Calculated properties

MgBeZn2Se4 (space group P3m1) by DFT-r2SCAN => computed Eg^dir 2.498 eV
Pb4Se3Te (space group Cmmm) by r2SCAN-L => formation energy from the elements -0.63 eV/atom
B4 magnesium selenide, (11-20) plane strained biaxially by +2.4% by r2SCAN-L => computed VBM–CBM gap 2.94 eV; vs lab value: unstrained MgSe (zinc blende, F-43m): band gap 4.05 eV (300 K)
YZr2N3 (space group I4/mmm) by MS0 => volume 12.8 Å^3/atom
trigonal ordered Mg0.5Zn0.5Se (space group P3m1), pressure: 4.5 GPa by DFT (LDA) => volume 21.9 Å^3/atom
rhombohedral ScGaAl2O6 (space group R3m) by r2SCAN+D3(BJ) => frequency of the lowest Γ-point optical mode (negative values denote imaginary frequencies) 118.5 cm-1, average electronic part of the relative permittivity 3.614, long-wavelength refractive index n∞ averaged over polarisation directions 1.901, optical anisotropy Δn (ne − no) -0.062
Nb2MoRu (space group Fm-3m) by MVS => DOS within ~0.2 eV of EF 0.475 states/eV per atom, average Fermi velocity 3.950 10⁵ m/s
rhombohedral K3SbTe3 (space group R3m) by DFT (LDA) => CBM effective mass 0.49 m₀
tetragonal Ba4AuZn (space group P4/mmm) by DFT-PBEsol => volume 39.5 Å^3/atom
CuAgAl2S2Se2 (space group P1) by MACE-MPA-0 (machine-learned potential) (remark: without LO-TO splitting) => highest Γ-point phonon frequency 397 cm-1
BiScS3 (space group P21/m), on the lattice of BiInS3 by PBE0 => computed VBM–CBM gap 2.92 eV
monoclinic Y2Se3 (diyttrium triselenide) (space group C2/m), (001) plane strained biaxially by -1.5% by EV93 => computed Eg^dir 2.040 eV
mohite (dicopper tin trisulfide), -1% [001] uniaxial strain by MACE-MPA-0+D3(BJ) (machine-learned potential) => volume 19.4 Å^3/atom; vs lab value: unstrained Cu2SnS3 (Cc): volume 20.11 Å³/atom (diffraction)
trigonal KYSe2 (space group P-3m1) by DFT-r2SCAN => formation energy from the elements -2.03 eV/atom
cubic Li3Tl (space group Fm-3m) by SCAN => DOS within ~0.2 eV of EF 0.362 states/eV per atom, average Fermi velocity 9.046 10⁵ m/s
cubic Na3SH (space group Pm-3m) by PET-OMat-S (machine-learned potential) => volume 17.4 Å^3/atom
CaZnOS (space group P63mc) by SCAN (remark: doubtful: it includes the strain energy of another functional's geometry) => formation energy from the elements -2.11 eV/atom
rhombohedral BaMgAuAg (space group R3m) by DFT-r2SCAN => DOS within ~0.2 eV of EF 0.504 states/eV per atom, average Fermi velocity 6.149 10⁵ m/s, direction-averaged Drude plasma frequency 4.806 eV, ωp (basal plane) 5.354 eV, ωp ∥ c 3.460 eV, orientation-averaged ρλ product 15.66 10⁻¹⁶ Ω m²
RbLaPbF6 (space group P3) by DFT-PBEsol (remark: without LO-TO splitting) => highest Γ-point phonon frequency 391 cm-1
Cu3Au-type TiPt3, +2% [111] uniaxial strain, lateral dimensions fixed by DFT-r2SCAN => nearest-neighbor distance averaged over all atoms 2.772 angstrom, shortest Ti–neighbor distance in the first coordination shell 2.772 angstrom, longest Ti–X distance (X = first-shell neighbor) 2.810 angstrom
monoclinic KAsF4 (space group C2) by DFT-PBEsol => static dielectric constant ε0 7.2
cubic Ca3PBr3 (space group Pm-3m), -1.5% [001] uniaxial strain, lateral dimensions fixed by DFT-PBEsol => energy relative to the unstrained structure 2.115 meV per atom, uniaxial normal stress (compression negative) -1.567 GPa
orthorhombic InGa3AsBi3 (space group Amm2), (001)-plane biaxial strain: +1%, cell clamped out of plane by DFT-r2SCAN => computed VBM–CBM gap 0.00 eV
rhombohedral KGeP (space group R3m) by DFT-PBEsol (remark: doubtful) => static dielectric constant ε0 11.9